* PtPd8Sn2 (space group Immm), (001) surface, 11.8 Å film: GGA-PBEsol work function φ 4.90 eV
* Sn₅Se₅S (space group C2/m): WC (remark: doubtful: it includes the strain energy of another functional's geometry) E_form -0.44 eV atom⁻¹
* Ti₃CrCN₃ (space group R3m), neutral vacant nitrogen site (site 2 of 3), supercell size: 32 atoms, reference: pure elements: BEEF-vdW (remark: doubtful: it includes the strain energy of another functional's geometry) formation energy 1.57 eV
* orthorhombic BeSiN2 (space group Pna21), Cu substituting for Si, 1 in 8: DD-r²SCANH calculated maximum bandgap in the neighbourhood of the Fermi energy 4.521 eV, calculated electronic gap between occupied and empty levels 2.670 eV, total spin magnetic moment of the cell 3 μ_B, highest spin magnetic moment among all atomic sites 0.893 μ_B
* CdTe (space group Pmmn): r²SCAN unit cell dimension a 4.627 Å, lattice parameter b 14.34 Å, unit cell dimension c 6.915 Å
* Ti₃Co₂Ga₃ (space group P6̄2m), (101̄0) slab, d_slab = 5.7 Å: r²SCAN+rVV10 DOS within ~0.2 eV of E_F 0.702 states/eV per atom
* Ni₂PtF₈ (space group C2/m), (0 0 1) slab, d_slab = 12.5 Å: HSE (remark: not the ground state) ionisation energy 9.06 eV
* SiO₂ (space group P6₃22), silicon-site beryllium, 1 of 12 replaced: MVS (remark: doubtful: the cell's symmetry or starting geometry may have kept it from a lower structure) highest spin magnetic moment among all atomic sites 0.384 μ_B
* ZrNi2Cu (space group I4/mmm), (100) surface, 3.8 Å film: r²SCAN+rVV10 work function φ 3.91 eV
* Ca2MgSe3 (space group Immm): PET-OMat-S+D3(BJ) (machine-learned potential) mean atomic volume 23.6 A^3/atom
* Ru₂IrCo (space group P6̄m2), (112̄0) slab, d_slab = 6.7 Å: GGA-PBEsol DOS within ~0.2 eV of E_F 1.424 states/eV per atom, DOS spin polarization near E_F -5.56 %, highest spin magnetic moment among all atomic sites 1.648 μ_B
* CeIrGe₃ (space group I4mm), (1 0 0) slab, d_slab = 4.4 Å: HSE calculated band gap 0.00 eV; vs experiment: bulk CeIrGe3 (I4mm): band gap = 0 eV (a metal, no gap)